DFT results

Boltzmann equation in PET-MAD, on a structure that the potential relaxed and DFT didn't run on Li2Zn5Ge5O4N8 [I-4], temperature: 300 finished: fractional contribution of the wave-like channel to κph at T = 300 K from the BTE using a machine-learning potential (MLP) = 0.96 %, 4ph share of the total scattering rate of heat-carrying phonons at 300 K (phonon BTE with an ML potential) = 3.3 %, phonon mean free path at 50% cumulative lattice thermal conductivity at 300 K (BTE, machine-learning potential) = 150.6 nm, MLIP lattice thermal conductivity in the a direction at 300 K from the phonon BTE = 30.69 W/m·K, lattice thermal conductivity along the b axis at 300 K from the Boltzmann transport equation with a machine-learning potential = 30.69 W/m·K, lattice thermal conductivity κL in the c direction at 300 K from the phonon BTE with a machine learning interatomic potential = 12.90 W/m·K
Boltzmann equation in PET-MAD, on a structure that the potential relaxed and DFT didn't run on Ca2SF2 [P-3m1], temperature: 300 finished: fractional contribution of the wave-like channel to κph at T = 300 K from the BTE using a machine-learning potential (MLP) = 13.68 %, 4ph share of the total scattering rate of heat-carrying phonons at 300 K (phonon BTE with an ML potential) = 10.0 %, phonon mean free path at 50% cumulative lattice thermal conductivity at 300 K (BTE, machine-learning potential) = 12.7 nm, MLIP lattice thermal conductivity in the a direction at 300 K from the phonon BTE = 5.38 W/m·K, lattice thermal conductivity along the b axis at 300 K from the Boltzmann transport equation with a machine-learning potential = 5.38 W/m·K, lattice thermal conductivity κL in the c direction at 300 K from the phonon BTE with a machine learning interatomic potential = 6.35 W/m·K
Boltzmann equation in PET-MAD, on a structure that the potential relaxed and DFT didn't run on ordered BeTe0.5Se0.5 [P-4m2], temperature: 300 finished: fractional contribution of the wave-like channel to κph at T = 300 K from the BTE using a machine-learning potential (MLP) = 0.40 %, 4ph share of the total scattering rate of heat-carrying phonons at 300 K (phonon BTE with an ML potential) = 6.6 %, phonon mean free path at 50% cumulative lattice thermal conductivity at 300 K (BTE, machine-learning potential) = 126.6 nm, MLIP lattice thermal conductivity in the a direction at 300 K from the phonon BTE = 44.28 W/m·K, lattice thermal conductivity along the b axis at 300 K from the Boltzmann transport equation with a machine-learning potential = 44.28 W/m·K, lattice thermal conductivity κL in the c direction at 300 K from the phonon BTE with a machine learning interatomic potential = 23.04 W/m·K
Boltzmann equation in PET-MAD, on a structure that the potential relaxed and DFT didn't run on LiZnGeO2N [C222], temperature: 300 finished: fractional contribution of the wave-like channel to κph at T = 300 K from the BTE using a machine-learning potential (MLP) = 0.77 %, 4ph share of the total scattering rate of heat-carrying phonons at 300 K (phonon BTE with an ML potential) = 3.4 %, phonon mean free path at 50% cumulative lattice thermal conductivity at 300 K (BTE, machine-learning potential) = 106.3 nm, MLIP lattice thermal conductivity in the a direction at 300 K from the phonon BTE = 32.38 W/m·K, lattice thermal conductivity along the b axis at 300 K from the Boltzmann transport equation with a machine-learning potential = 10.85 W/m·K, lattice thermal conductivity κL in the c direction at 300 K from the phonon BTE with a machine learning interatomic potential = 30.90 W/m·K
Boltzmann equation in PET-MAD, on a structure that the potential relaxed and DFT didn't run on Pd2PtS3 [Cccm], temperature: 300 finished: fractional contribution of the wave-like channel to κph at T = 300 K from the BTE using a machine-learning potential (MLP) = 0.76 %, 4ph share of the total scattering rate of heat-carrying phonons at 300 K (phonon BTE with an ML potential) = 8.2 %, phonon mean free path at 50% cumulative lattice thermal conductivity at 300 K (BTE, machine-learning potential) = 130.6 nm, MLIP lattice thermal conductivity in the a direction at 300 K from the phonon BTE = 31.03 W/m·K, lattice thermal conductivity along the b axis at 300 K from the Boltzmann transport equation with a machine-learning potential = 23.36 W/m·K, lattice thermal conductivity κL in the c direction at 300 K from the phonon BTE with a machine learning interatomic potential = 24.61 W/m·K
Boltzmann equation in PET-MAD, on a structure that the potential relaxed and DFT didn't run on CuPtO2 [Pmna], temperature: 300 finished: fractional contribution of the wave-like channel to κph at T = 300 K from the BTE using a machine-learning potential (MLP) = 0.59 %, 4ph share of the total scattering rate of heat-carrying phonons at 300 K (phonon BTE with an ML potential) = 14.8 %, phonon mean free path at 50% cumulative lattice thermal conductivity at 300 K (BTE, machine-learning potential) = 98.2 nm, MLIP lattice thermal conductivity in the a direction at 300 K from the phonon BTE = 30.88 W/m·K, lattice thermal conductivity along the b axis at 300 K from the Boltzmann transport equation with a machine-learning potential = 19.71 W/m·K, lattice thermal conductivity κL in the c direction at 300 K from the phonon BTE with a machine learning interatomic potential = 26.24 W/m·K
Boltzmann equation in PET-MAD, on a structure that the potential relaxed and DFT didn't run on Al2AuNaTe4 [I4_1/acd], temperature: 300 finished: fractional contribution of the wave-like channel to κph at T = 300 K from the BTE using a machine-learning potential (MLP) = 50.65 %, 4ph share of the total scattering rate of heat-carrying phonons at 300 K (phonon BTE with an ML potential) = 17.3 %, phonon mean free path at 50% cumulative lattice thermal conductivity at 300 K (BTE, machine-learning potential) = 19.2 nm, MLIP lattice thermal conductivity in the a direction at 300 K from the phonon BTE = 0.29 W/m·K, lattice thermal conductivity along the b axis at 300 K from the Boltzmann transport equation with a machine-learning potential = 0.29 W/m·K, lattice thermal conductivity κL in the c direction at 300 K from the phonon BTE with a machine learning interatomic potential = 0.31 W/m·K
Boltzmann equation in PET-MAD, on a structure that the potential relaxed and DFT didn't run on HgP2 [Pna21], temperature: 300 finished: fractional contribution of the wave-like channel to κph at T = 300 K from the BTE using a machine-learning potential (MLP) = 5.13 %, 4ph share of the total scattering rate of heat-carrying phonons at 300 K (phonon BTE with an ML potential) = 13.8 %, phonon mean free path at 50% cumulative lattice thermal conductivity at 300 K (BTE, machine-learning potential) = 42.6 nm, MLIP lattice thermal conductivity in the a direction at 300 K from the phonon BTE = 1.24 W/m·K, lattice thermal conductivity along the b axis at 300 K from the Boltzmann transport equation with a machine-learning potential = 1.09 W/m·K, lattice thermal conductivity κL in the c direction at 300 K from the phonon BTE with a machine learning interatomic potential = 1.56 W/m·K
Boltzmann equation in PET-MAD, on a structure that the potential relaxed and DFT didn't run on β-Mg3As2 [P-3m1], temperature: 300 finished: fractional contribution of the wave-like channel to κph at T = 300 K from the BTE using a machine-learning potential (MLP) = 7.48 %, 4ph share of the total scattering rate of heat-carrying phonons at 300 K (phonon BTE with an ML potential) = 12.4 %, phonon mean free path at 50% cumulative lattice thermal conductivity at 300 K (BTE, machine-learning potential) = 10.9 nm, MLIP lattice thermal conductivity in the a direction at 300 K from the phonon BTE = 2.38 W/m·K, lattice thermal conductivity along the b axis at 300 K from the Boltzmann transport equation with a machine-learning potential = 2.38 W/m·K, lattice thermal conductivity κL in the c direction at 300 K from the phonon BTE with a machine learning interatomic potential = 2.46 W/m·K
Boltzmann equation in PET-MAD, on a structure that the potential relaxed and DFT didn't run on BeLi2SiS4 [I-4], temperature: 300 finished: fractional contribution of the wave-like channel to κph at T = 300 K from the BTE using a machine-learning potential (MLP) = 2.10 %, 4ph share of the total scattering rate of heat-carrying phonons at 300 K (phonon BTE with an ML potential) = 7.4 %, phonon mean free path at 50% cumulative lattice thermal conductivity at 300 K (BTE, machine-learning potential) = 86.6 nm, MLIP lattice thermal conductivity in the a direction at 300 K from the phonon BTE = 13.56 W/m·K, lattice thermal conductivity along the b axis at 300 K from the Boltzmann transport equation with a machine-learning potential = 13.56 W/m·K, lattice thermal conductivity κL in the c direction at 300 K from the phonon BTE with a machine learning interatomic potential = 12.64 W/m·K
Boltzmann equation in PET-MAD, on a structure that the potential relaxed and DFT didn't run on TiRh2MgO6 [R3], temperature: 300 finished: fractional contribution of the wave-like channel to κph at T = 300 K from the BTE using a machine-learning potential (MLP) = 1.27 %, 4ph share of the total scattering rate of heat-carrying phonons at 300 K (phonon BTE with an ML potential) = 2.9 %, phonon mean free path at 50% cumulative lattice thermal conductivity at 300 K (BTE, machine-learning potential) = 59.7 nm, MLIP lattice thermal conductivity in the a direction at 300 K from the phonon BTE = 17.29 W/m·K, lattice thermal conductivity along the b axis at 300 K from the Boltzmann transport equation with a machine-learning potential = 17.29 W/m·K, lattice thermal conductivity κL in the c direction at 300 K from the phonon BTE with a machine learning interatomic potential = 18.56 W/m·K
Boltzmann equation in PET-MAD, on a structure that the potential relaxed and DFT didn't run on Rh2BiSbSe2 [P2_1], temperature: 300 finished: fractional contribution of the wave-like channel to κph at T = 300 K from the BTE using a machine-learning potential (MLP) = 0.77 %, 4ph share of the total scattering rate of heat-carrying phonons at 300 K (phonon BTE with an ML potential) = 2.9 %, phonon mean free path at 50% cumulative lattice thermal conductivity at 300 K (BTE, machine-learning potential) = 98.0 nm, MLIP lattice thermal conductivity in the a direction at 300 K from the phonon BTE = 9.10 W/m·K, lattice thermal conductivity along the b axis at 300 K from the Boltzmann transport equation with a machine-learning potential = 9.90 W/m·K, lattice thermal conductivity κL in the c direction at 300 K from the phonon BTE with a machine learning interatomic potential = 9.50 W/m·K
Boltzmann equation in PET-MAD, on a structure that the potential relaxed and DFT didn't run on pucherite (BVO), temperature: 300 finished: fractional contribution of the wave-like channel to κph at T = 300 K from the BTE using a machine-learning potential (MLP) = 36.02 %, 4ph share of the total scattering rate of heat-carrying phonons at 300 K (phonon BTE with an ML potential) = 13.6 %, phonon mean free path at 50% cumulative lattice thermal conductivity at 300 K (BTE, machine-learning potential) = 1.7 nm, MLIP lattice thermal conductivity in the a direction at 300 K from the phonon BTE = 1.76 W/m·K, lattice thermal conductivity along the b axis at 300 K from the Boltzmann transport equation with a machine-learning potential = 1.66 W/m·K, lattice thermal conductivity κL in the c direction at 300 K from the phonon BTE with a machine learning interatomic potential = 0.93 W/m·K [measured: BiVO4 (C2/c): thermal conductivity 1.74 W/(m K) (polycrystal, 96% dense, 295 K, laser flash diffusivity with DSC heat capacity)]
Boltzmann equation in PET-MAD, on a structure that the potential relaxed and DFT didn't run on Al2TeO6 [P4_2/mnm], temperature: 300 finished: fractional contribution of the wave-like channel to κph at T = 300 K from the BTE using a machine-learning potential (MLP) = 1.42 %, 4ph share of the total scattering rate of heat-carrying phonons at 300 K (phonon BTE with an ML potential) = 1.8 %, phonon mean free path at 50% cumulative lattice thermal conductivity at 300 K (BTE, machine-learning potential) = 84.8 nm, MLIP lattice thermal conductivity in the a direction at 300 K from the phonon BTE = 28.67 W/m·K, lattice thermal conductivity along the b axis at 300 K from the Boltzmann transport equation with a machine-learning potential = 28.67 W/m·K, lattice thermal conductivity κL in the c direction at 300 K from the phonon BTE with a machine learning interatomic potential = 35.35 W/m·K
Boltzmann equation in PET-MAD, on a structure that the potential relaxed and DFT didn't run on AlZnSi6PS [Pmn2_1], temperature: 300, grain: 20 finished: fractional contribution of the wave-like channel to κph at T = 300 K from the BTE using a machine-learning potential (MLP) = 1.19 %, 4ph share of the total scattering rate of heat-carrying phonons at 300 K (phonon BTE with an ML potential) = 7.1 %, phonon mean free path at 50% cumulative lattice thermal conductivity at 300 K (BTE, machine-learning potential) = 136.4 nm, MLIP lattice thermal conductivity in the a direction at 300 K from the phonon BTE = 28.22 W/m·K, lattice thermal conductivity along the b axis at 300 K from the Boltzmann transport equation with a machine-learning potential = 16.17 W/m·K, lattice thermal conductivity κL in the c direction at 300 K from the phonon BTE with a machine learning interatomic potential = 21.78 W/m·K
Boltzmann equation in PET-MAD, on a structure that the potential relaxed and DFT didn't run on Pd4CuO5 [Cccm], temperature: 300 finished: fractional contribution of the wave-like channel to κph at T = 300 K from the BTE using a machine-learning potential (MLP) = 2.00 %, 4ph share of the total scattering rate of heat-carrying phonons at 300 K (phonon BTE with an ML potential) = 10.0 %, phonon mean free path at 50% cumulative lattice thermal conductivity at 300 K (BTE, machine-learning potential) = 101.1 nm, MLIP lattice thermal conductivity in the a direction at 300 K from the phonon BTE = 28.49 W/m·K, lattice thermal conductivity along the b axis at 300 K from the Boltzmann transport equation with a machine-learning potential = 37.96 W/m·K, lattice thermal conductivity κL in the c direction at 300 K from the phonon BTE with a machine learning interatomic potential = 37.31 W/m·K
Boltzmann equation in PET-MAD, on a structure that the potential relaxed and DFT didn't run on Mg2RaP2 [P-3m1], temperature: 300, grain: 50 finished: fractional contribution of the wave-like channel to κph at T = 300 K from the BTE using a machine-learning potential (MLP) = 1.84 %, 4ph share of the total scattering rate of heat-carrying phonons at 300 K (phonon BTE with an ML potential) = 12.4 %, phonon mean free path at 50% cumulative lattice thermal conductivity at 300 K (BTE, machine-learning potential) = 11.8 nm, MLIP lattice thermal conductivity in the a direction at 300 K from the phonon BTE = 4.98 W/m·K, lattice thermal conductivity along the b axis at 300 K from the Boltzmann transport equation with a machine-learning potential = 4.98 W/m·K, lattice thermal conductivity κL in the c direction at 300 K from the phonon BTE with a machine learning interatomic potential = 2.55 W/m·K
Boltzmann equation in PET-MAD, on a structure that the potential relaxed and DFT didn't run on Ga3ZnON3 [P3m1], temperature: 300, grain: 20 finished: fractional contribution of the wave-like channel to κph at T = 300 K from the BTE using a machine-learning potential (MLP) = 0.00 %, 4ph share of the total scattering rate of heat-carrying phonons at 300 K (phonon BTE with an ML potential) = 5.0 %, phonon mean free path at 50% cumulative lattice thermal conductivity at 300 K (BTE, machine-learning potential) = 301.2 nm, MLIP lattice thermal conductivity in the a direction at 300 K from the phonon BTE = 86.51 W/m·K, lattice thermal conductivity along the b axis at 300 K from the Boltzmann transport equation with a machine-learning potential = 86.51 W/m·K, lattice thermal conductivity κL in the c direction at 300 K from the phonon BTE with a machine learning interatomic potential = 52.41 W/m·K
Boltzmann equation in PET-MAD, on a structure that the potential relaxed and DFT didn't run on tantalum borate [I4_1/amd], temperature: 300 finished: fractional contribution of the wave-like channel to κph at T = 300 K from the BTE using a machine-learning potential (MLP) = 1.00 %, 4ph share of the total scattering rate of heat-carrying phonons at 300 K (phonon BTE with an ML potential) = 3.0 %, phonon mean free path at 50% cumulative lattice thermal conductivity at 300 K (BTE, machine-learning potential) = 174.6 nm, MLIP lattice thermal conductivity in the a direction at 300 K from the phonon BTE = 37.39 W/m·K, lattice thermal conductivity along the b axis at 300 K from the Boltzmann transport equation with a machine-learning potential = 37.39 W/m·K, lattice thermal conductivity κL in the c direction at 300 K from the phonon BTE with a machine learning interatomic potential = 46.46 W/m·K
Boltzmann equation in PET-MAD, on a structure that the potential relaxed and DFT didn't run on Sn3Cu3Ba6SbSe16 [R3c], temperature: 300 finished: fractional contribution of the wave-like channel to κph at T = 300 K from the BTE using a machine-learning potential (MLP) = 28.73 %, 4ph share of the total scattering rate of heat-carrying phonons at 300 K (phonon BTE with an ML potential) = 6.6 %, phonon mean free path at 50% cumulative lattice thermal conductivity at 300 K (BTE, machine-learning potential) = 41.3 nm, MLIP lattice thermal conductivity in the a direction at 300 K from the phonon BTE = 0.60 W/m·K, lattice thermal conductivity along the b axis at 300 K from the Boltzmann transport equation with a machine-learning potential = 0.60 W/m·K, lattice thermal conductivity κL in the c direction at 300 K from the phonon BTE with a machine learning interatomic potential = 0.67 W/m·K
Boltzmann equation in PET-MAD, on a structure that the potential relaxed and DFT didn't run on Sn7Pb7BaTeO24 [R3], temperature: 300 finished: fractional contribution of the wave-like channel to κph at T = 300 K from the BTE using a machine-learning potential (MLP) = 23.60 %, 4ph share of the total scattering rate of heat-carrying phonons at 300 K (phonon BTE with an ML potential) = 5.8 %, phonon mean free path at 50% cumulative lattice thermal conductivity at 300 K (BTE, machine-learning potential) = 28.7 nm, MLIP lattice thermal conductivity in the a direction at 300 K from the phonon BTE = 2.24 W/m·K, lattice thermal conductivity along the b axis at 300 K from the Boltzmann transport equation with a machine-learning potential = 2.24 W/m·K, lattice thermal conductivity κL in the c direction at 300 K from the phonon BTE with a machine learning interatomic potential = 0.64 W/m·K
Boltzmann equation in PET-MAD, on a structure that the potential relaxed and DFT didn't run on CdZnS2 [R3m], temperature: 300 finished: fractional contribution of the wave-like channel to κph at T = 300 K from the BTE using a machine-learning potential (MLP) = 2.15 %, 4ph share of the total scattering rate of heat-carrying phonons at 300 K (phonon BTE with an ML potential) = 23.8 %, phonon mean free path at 50% cumulative lattice thermal conductivity at 300 K (BTE, machine-learning potential) = 63.9 nm, MLIP lattice thermal conductivity in the a direction at 300 K from the phonon BTE = 6.85 W/m·K, lattice thermal conductivity along the b axis at 300 K from the Boltzmann transport equation with a machine-learning potential = 6.85 W/m·K, lattice thermal conductivity κL in the c direction at 300 K from the phonon BTE with a machine learning interatomic potential = 4.28 W/m·K
Boltzmann equation in PET-MAD, on a structure that the potential relaxed and DFT didn't run on V2Mg2BaO8 [R-3], temperature: 300 finished: fractional contribution of the wave-like channel to κph at T = 300 K from the BTE using a machine-learning potential (MLP) = 12.82 %, 4ph share of the total scattering rate of heat-carrying phonons at 300 K (phonon BTE with an ML potential) = 8.6 %, phonon mean free path at 50% cumulative lattice thermal conductivity at 300 K (BTE, machine-learning potential) = 8.1 nm, MLIP lattice thermal conductivity in the a direction at 300 K from the phonon BTE = 4.02 W/m·K, lattice thermal conductivity along the b axis at 300 K from the Boltzmann transport equation with a machine-learning potential = 4.02 W/m·K, lattice thermal conductivity κL in the c direction at 300 K from the phonon BTE with a machine learning interatomic potential = 1.92 W/m·K
Boltzmann equation in PET-MAD, on a structure that the potential relaxed and DFT didn't run on AgGaTe2 [I-42d], temperature: 300 finished: fractional contribution of the wave-like channel to κph at T = 300 K from the BTE using a machine-learning potential (MLP) = 3.40 %, 4ph share of the total scattering rate of heat-carrying phonons at 300 K (phonon BTE with an ML potential) = 20.9 %, phonon mean free path at 50% cumulative lattice thermal conductivity at 300 K (BTE, machine-learning potential) = 99.1 nm, MLIP lattice thermal conductivity in the a direction at 300 K from the phonon BTE = 2.42 W/m·K, lattice thermal conductivity along the b axis at 300 K from the Boltzmann transport equation with a machine-learning potential = 2.42 W/m·K, lattice thermal conductivity κL in the c direction at 300 K from the phonon BTE with a machine learning interatomic potential = 2.33 W/m·K [measured: thermal conductivity 1.7 W/(m K) (polycrystal, 300 K), thermal conductivity 1 W/(m K) (chalcopyrite, 300 K)]